Pt2CuAl (P4/mmm) was studied in PBEsol, where its mean atomic volume equals 13.6 Å^3/atom.

Within r2SCAN, MgSiO3 (C2/m) (+1.6% biaxial strain in the (001) plane) is found to have a mean atomic volume of 10.2 Å^3/atom. Measurements on unstrained MgSiO3 (Pbca) find a volume of 10.40 Å³/atom (diffraction).